Benchmark for AuCuSn2 (P-3m1)

Lattice constant c
- expt.: 5.269 Å (single crystal, X-ray diffraction)
- calculated, DFT-PBEsol: 5.234 Å
- calculated, DFT-PBE: 5.335 Å

Lattice constant a
- expt.: 4.26 Å (single crystal, X-ray diffraction)
- calculated, DFT-PBE: 4.31 Å
- calculated, DFT-PBEsol: 4.231 Å